1. trigonal SiC (silicon carbide) in P3m1: DFT-PBE bulk modulus 214 GPa [observed: SiC (β (3C), F-43m): bulk modulus = 225 GPa (298 K, from elastic constants)]
2. fcc metallic rhodium: DFT-PBE bulk modulus 259 GPa [observed: bulk modulus = 270.5 GPa (fcc)]
3. 4H-gold: PET-OMat-S (machine-learned potential) bulk modulus 132 GPa [observed: Au (fcc, Fm-3m): bulk modulus = 173 GPa (293 K, adiabatic, from elastic moduli)]
4. monoclinic CoPd3GeSi3 in Pm: PET-OMat-S (machine-learned potential) bulk modulus 148 GPa
5. trigonal InGaAlP3 in P3m1, on the lattice of InGaAlAs3: PET-MAD-S 1.6+D3(BJ) (machine-learned potential) bulk modulus 49 GPa
6. trigonal GaIn2AsSb2 in P3m1: MACE-MPA-0 (machine-learned potential) bulk modulus 46 GPa
7. rhombohedral KVSe2 in R3m: PET-OMat-S (machine-learned potential) bulk modulus 42 GPa
8. cubic CsKNiF6 in F-43m: DFT-PBEsol bulk modulus 20 GPa
9. monoclinic Si (silicon) in C2/m: DFT (LDA) bulk modulus 88 GPa [observed: Si (Fd-3m): bulk modulus = 98.8 GPa (300 K)]
10. FeCoPd2 in I-4m2: EAM (force field) bulk modulus 189 GPa
11. rhombohedral TiSiC2 in R3m: PET-OMat-S (machine-learned potential) bulk modulus 172 GPa
12. cubic C (carbon) in Fd-3m: DFT-PBE bulk modulus 435 GPa [observed: bulk modulus = 442 GPa (cubic, 298 K)]
13. CsCl-type LiHg in Pm-3m: PET-MAD-S 1.6 (machine-learned potential) bulk modulus 36 GPa
14. cubic NiFe2 in Fm-3m: PET-OMat-S (machine-learned potential) bulk modulus 121 GPa [observed: NiFe2 (alloy, Fm-3m): bulk modulus = 101.6 GPa (298 K, adiabatic)]
15. orthorhombic RuP2 (ruthenium diphosphide) in Pnnm, on the lattice of RuAs2: PET-OMAD-S (machine-learned potential) bulk modulus 95 GPa
16. cubic LaS (lanthanum monosulfide) in Fm-3m, on the lattice of LaSe: DFT-PBEsol bulk modulus 53 GPa [observed: unstrained LaS (Fm-3m): bulk modulus = 89 GPa]
17. arsenolite (diarsenic trioxide): DFT (LDA) bulk modulus 22 GPa [observed: bulk modulus = 7 GPa (synchrotron powder XRD equation of state)]
18. tetragonal Zr2CB in P4/mmm, on the lattice of Zr2CN: MACE-MPA-0 (machine-learned potential) bulk modulus 305 GPa
19. cubic ordered Zn0.25Cd0.75Se in P-43m: MACE-MPA-0 (machine-learned potential) bulk modulus 43 GPa
20. PtIn2 in I4/mcm, on the lattice of PtTl2: DFT-PBE bulk modulus 46 GPa
21. MgZnO2 in P3m1: MACE-MPA-0 (machine-learned potential) bulk modulus 126 GPa
22. MoCrSb4 in P2: PET-OMat-S (machine-learned potential) bulk modulus 55 GPa
23. r-BN in R3m: r2SCAN+rVV10 bulk modulus 146 GPa [observed: bulk modulus = 33.4 GPa (rhombohedral, energy-dispersive XRD)]
24. rutile tungsten dioxide in P42/mnm: rev-vdW-DF2 bulk modulus 300 GPa